Simulation summary

| Formula | Space group | Method | Remark | Result | experiment |
|---|---|---|---|---|---|
| Na2SrAl4Si4O16 | Iba2 | HSE06, on the structure from r2SCAN, of the electrons alone, at long wavelengths | - | refractive index from the HSE06 hybrid functional 1.551; birefringence at the HSE06 level 0.008 | refractive index 1.574 (stronalsite, at 589 nm, greatest principal value) |
| TaGe2 | P6222 | DFT-PBEsol | - | K0 166 GPa | - |
| In2Te | P-3m1 | DFT (r2SCAN) | - | volume 31 Å³/atom | - |
| InScTe2 | R-3m | hybrid DFT (HSE06) | - | volume 31 Å³/atom | - |
| Ni2Sb2Sr | I4/mmm | Meep, on r2SCAN | - | polarization extinction ratio (PER) of the wire grid at 193 nm 23.4 dB; wire-grid transmittance T at λ = 193 nm 29 % | - |
| MnAl2Si | P63/mmc | r2SCAN, for the best-conducting or the mean polarisation | above a zero of ε1 at 1.33 eV that is too damped to count | lowest plasmon energy for the electric field along the most conductive direction or averaged over directions 19.46 eV | - |
| antiperovskite Mn3ZnN | Pm-3m | DFT (r2SCAN) | - | maximum atomic magnetic moment μ_max 3.02 μ_B; Js 0.00 T; magnitude of the spin polarization at the Fermi level 0.00 %; energy gain of the FM state over the most stable alternative spin configuration -23 meV per magnetic atom | ordered moment 0.617 μB (cubic, for Mn, 4.2 K, Mn I site) |
| I4KLa | P2/m | hybrid DFT (HSE06) | - | calculated bandgap 3.6 eV | - |
| HfIr6Ti(110) surface | P4/mmm | DFT (r2SCAN) | - | surface energy σ 3.0 J/m^2 | - |
| Se3SiTl2 | P-1 | hybrid DFT (HSE06) | - | calculated bandgap 2.0 eV | Se3SiTl2 (phase not stated): band gap 2.1 eV |
| IrAu7 | Fm-3m | DFT (r2SCAN) | - | K0 174 GPa | - |
| FeMn3Sc2 | Cmcm | DFT (r2SCAN) | - | calculated bandgap 0.0 eV | - |
| Cl6TcTl2 | Fm-3m | DFT (r2SCAN) | - | 1/α at 30.4 nm (TDDFT) 34.8 nm; 1/α at 58.4 nm (TDDFT) 13.5 nm; TD-DFT reflectivity R at λ = 30.4 nm 0.22 %; TD-DFT reflectivity R at λ = 58.4 nm 5.4 % | - |
| B2 CoFe | - | r2SCAN+rVV10 | - | K0 208 GPa | bulk modulus 188 GPa (300 K) |
| Au4Pb3 | Cmcm | DFT (r2SCAN) | - | ρ 14.20 g/cm3; E_coh 3.23 eV per atom; N(EF) 0.38 per eV per atom | - |
| Sr3Zn2As4 | C2/m | DFT (r2SCAN) | - | K0 51 GPa | - |